First-principles data

Within SCAN, CsSrI3 [Cmcm] is found to have an average volume per atom of 47.6 Å³/atom.

Within DFT (r2SCAN), CdZnTe₂ [P-4m2, tetragonal] is found to have an average volume per atom of 31.8 Å³/atom.

YBiIn₂O₆ [Ibca, orthorhombic] was studied in r²SCAN+rVV10, where its average volume per atom equals 14.4 Å³/atom.

Within r²SCAN+rVV10, Na2OsF7 [P-1] is found to have an average volume per atom of 14.3 Å³/atom.

Within r²SCAN+rVV10, AgCuF₃ [Pnma, orthorhombic] is found to have an average volume per atom of 12.2 Å³/atom.

Ge₃Se₇ [P1, triclinic] was studied in r²SCAN+rVV10, where its average volume per atom equals 27.4 Å³/atom.

Within DFT (r2SCAN), Ba3O2(O2) [C2/m] is found to have an average volume per atom of 19.4 Å³/atom.

Within r²SCAN+rVV10, W₄Sb₂Se₁₁ [P1, triclinic] is found to have an average volume per atom of 25.4 Å³/atom.

Within r²SCAN+rVV10, Si₂Sb₂Te [P2/c, monoclinic] is found to have an average volume per atom of 29.0 Å³/atom.

Within DFT (r2SCAN), ZnSeI₄ [I-4, tetragonal] is found to have an average volume per atom of 38.4 Å³/atom.

Within r²SCAN+U, Fe21Ga7O40 [P-1] is found to have an average volume per atom of 11.0 Å³/atom.

Within DFT (r2SCAN), ThC [P6₃/mmc, hexagonal] is found to have an average volume per atom of 19.0 Å³/atom. Experiment gives ThC (Fm-3m) a volume of 24.46 Å³/atom (diffraction).

KMnO₂ [Cmcm, orthorhombic] was studied in r²SCAN+U, where its average volume per atom equals 17.2 Å³/atom.

Within r²SCAN+rVV10, Zn3O2S [P3] is found to have an average volume per atom of 14.1 Å³/atom.

Al₂RhO₅ [P2₁/c, monoclinic] was studied in DFT (r2SCAN), where its average volume per atom equals 9.2 Å³/atom.

Within hybrid DFT (HSE06), LiGaSe₂ [Pna2₁, orthorhombic] is found to have an average volume per atom of 23.5 Å³/atom. Experiment gives LiGaSe2 (Pna21) a volume of 22.98 Å³/atom (diffraction).

Within DFT (r2SCAN), RuNb₂O₅ [C2/m, monoclinic] is found to have an average volume per atom of 14.0 Å³/atom.

Within hybrid DFT (HSE06), YOsO₄ [P2₁, monoclinic] is found to have an average volume per atom of 12.1 Å³/atom.

Within DFT (r2SCAN), Fe₃CoB₃ [C2/m, monoclinic] is found to have an average volume per atom of 8.5 Å³/atom.

NiNbF₈ [C2/m, monoclinic] was studied in r²SCAN+U+rVV10, where its average volume per atom equals 12.2 Å³/atom.

Mn₉Co₁₆Si₇ [Fm-3m, cubic] was studied in DFT (r2SCAN), where its average volume per atom equals 11.0 Å³/atom.

Within r²SCAN+rVV10, GeS₅ [P1, triclinic] is found to have an average volume per atom of 25.8 Å³/atom.

K₈MnGa₄Al₃O₁₆(OH)₄ [P1, triclinic] was studied in DFT (r2SCAN), where its average volume per atom equals 14.2 Å³/atom.

Within DFT (r2SCAN), Mo3C2H [P-62m] is found to have an average volume per atom of 10.3 Å³/atom.

Cu₂FeGaTe₄ [P-4m2, tetragonal] was studied in r²SCAN+rVV10, where its average volume per atom equals 26.4 Å³/atom.

In₉B [P-31m, trigonal] was studied in DFT (r2SCAN), where its average volume per atom equals 24.7 Å³/atom.

C₃N [C2/m, monoclinic] was studied in r²SCAN+rVV10, where its average volume per atom equals 8.2 Å³/atom.

Within DFT (r2SCAN), CsAu [F-43m, cubic] is found to have an average volume per atom of 67.1 Å³/atom. In the lab, CsAu (Pm-3m) shows a volume of 38.60 Å³/atom (293 K, diffraction).

Within DFT (r2SCAN), LaLuMgAl [F-43m] is found to have an average volume per atom of 26.0 Å³/atom.

Zn3As2 [P42/nmc] (no spin) was studied in r²SCAN+rVV10, where its average volume per atom equals 20.0 Å³/atom. In the lab, Zn3As2 (P42/nmc) shows a volume of 20.33 Å³/atom (diffraction).

Within DFT (r2SCAN), Cu6ZnO8 [Fm-3m] is found to have an average volume per atom of 12.2 Å³/atom.

Within r²SCAN+rVV10, Ge₂Si₃Se₅ [C2, monoclinic] is found to have an average volume per atom of 25.2 Å³/atom.